Calculated properties

Compound, Symmetry, System, Theory, Remark, Ionization energy [eV], expt.
(001)-oriented rocksalt lithium chloride surface, "Fm-3m, no. 225", thickness t = 7.7 Å, DFT (LDA), -, 7.4, -
ZrO2 (zirconium(IV) oxide), -, "(100) surface slab, thickness ~9 Å, Sn replacing the outermost Zr atoms", DFT-PBEsol, -, 5.6, -
rhombohedral CdCl2 (cadmium dichloride), "R-3m, no. 166", "2D sheet, 5-layer-thick film", r2SCAN+D4, -, 8.3, -
(100)-oriented tetragonal Sc3InN4 surface, "I4/mmm, no. 139", thickness t = 9.0 Å, HSE03, -, 4.4, -
(110)-oriented rocksalt common salt surface, "Fm-3m, no. 225", thickness t = 15.8 Å, DFT-PBE, -, 6.3, NaCl (Fm-3m): ionisation energy = 9 eV
InGaS2, -, "neutral missing In atom in a sheet, periodic cell with 36 atoms", DFT-r2SCAN, doubtful, 6.5, -
(010)-oriented monoclinic AlGa5P6 surface, "Cm, no. 8", thickness t = 5.8 Å, DFT-PBEsol, -, 5.4, -
BaGa2As2, P21/c, "(010) surface, 20.2 Å film", HSE06@PBE, -, 4.5, -
3R-moly disulfide, "R3m, no. 160", "2D sheet, 1L", DFT-r2SCAN, -, 6.1, "MoS2 (2H monolayer, P63/mmc): ionisation energy = 6.02 eV (monolayer, UPS)"
(100)-oriented anatase hafnium(IV) oxide surface, "I41/amd, no. 141", thickness t = 7.9 Å, DFT-PBEsol, -, 6.8, -
InGaSb2, -, "(11-20) surface slab, thickness ~9 Å, P replacing the outermost Sb atoms", DFT (LDA), -, 5.1, -
orthorhombic CsSrBr3 (cesium strontium bromide), "Pnma, no. 62", "(100) face, thickness t = 16.8 Å", PBE+D4, -, 6.6, -
Ta2O5, Cmmm, "(010) surface, 13.0 Å film", DFT-r2SCAN, -, 5.9, -
(11-20)-oriented CuPt-ordered GaAlAs2 surface, -, thickness t = 12.1 Å, HSE06@PBE, -, 5.5, -
(110)-oriented cubic mercury(II) telluride surface, "F-43m, no. 216", thickness t = 9.4 Å, DFT-HSE06, -, 5.4, HgTe (F-43m): ionisation energy = 5.5 eV (photoelectric threshold)
(11-20)-oriented rhombohedral Cd2PI surface, "R3m, no. 160", thickness t = 8.7 Å, DFT-PBEsol, -, 5.3, -
(001)-oriented alpha-cristobalite germanium(IV) oxide surface, "P41212, no. 92", thickness t = 11.0 Å, DFT-r2SCAN, -, 8.5, -
(001)-oriented ST12 germanium surface, -, "hydrogen-terminated film, 8.9 Å thick", DFT-PBE, -, 5.1, -
In2SeS, P-3m1, "sheet, 1 layer", DFT-r2SCAN, doubtful, 6.4, -
vacancy-ordered double perovskite rubidium hexabromostannate(IV), "Fm-3m, no. 225", "(111) face, thickness t = 12.3 Å", WC, -, 6.2, -
(010)-oriented orthorhombic Na5LiC6 surface, "Imm2, no. 44", thickness t = 18.2 Å, DFT-r2SCAN, -, 4.9, -
(110)-oriented chalcopyrite copper gallium ditelluride surface, -, thickness t = 4.3 Å, DFT-r2SCAN, -, 5.2, -
BiSb3Te6, -, sheet, DFT-PBEsol, -, 5.1, -
(001)-oriented rocksalt zinc monoxide surface, -, thickness t = 6.4 Å, PBE+D3(BJ), -, 5.0, ZnO (P63mc): ionisation energy = 7.92 eV